Task: estimate the a learned potential (on structures that it relaxed and DFT didn't) result for Fe2Ga(AsO4)3 in C2, no. 5 (ion: H, by: interstitial, directions: 3).
Answer: 3D migration barrier of interstitial H (machine-learning potential) 0.40 eV

Task: estimate the r2SCAN+rVV10 result for Cu2HfI6 in Pc.
Answer: V/N 35 A^3/atom

Q: What does r2SCAN+rVV10 give for TlScAl4CSe6 in F-43m?
A: The computed VBM–CBM gap is 2.1 eV.

Task: estimate the r2SCAN+rVV10 result for a (102) slab of Sc3RuBr4 in Pnma, no. 62.
Answer: surface energy per unit area 0.2 J/m2

Q: What does r2SCAN+rVV10 give for Hf2ZrO5S in P2_1/c, no. 14?
A: The computed VBM–CBM gap is 2.3 eV.

Task: estimate the r2SCAN result for CoSc9Al2Ta3Nb9O48 in P1, no. 1 (element: O).
Answer: surface oxygen vacancy formation energy 4.05 eV

Q: What does r2SCAN+rVV10 give for CuCo4Rh2Te12 in C2/m, no. 12?
A: The total magnetic moment per atom is 0.0 μ_B/atom.

Task: estimate the r2SCAN result for alpha-Ge3N4.
Answer: STH level depth 0.92 eV and self-trapped hole (STH) binding energy 0.27 eV

In experiments on MgGeO3 (Pbca), the optical gap is 5.68 eV (polycrystal, 295 K, diffuse reflectance).
Task: estimate the HSE06 result for clinopyroxene MgGeO3 in C2/c.
Answer: computed smallest direct band-gap energy Eg,dir 4.73 eV

Task: estimate the r2SCAN result for a (20-21) slab of La3AlN in P6_3/mmc, no. 194.
Answer: surface energy per unit area 1.0 J/m2

Q: What does r2SCAN+rVV10 give for BaMgSbCl in R-3m, no. 166?
A: The shear modulus μ is 21 GPa and the elastic modulus (E) is 53 GPa.

Task: estimate the HSE06 result for Ni3GaSb in Pnma.
Answer: V/N 14 A^3/atom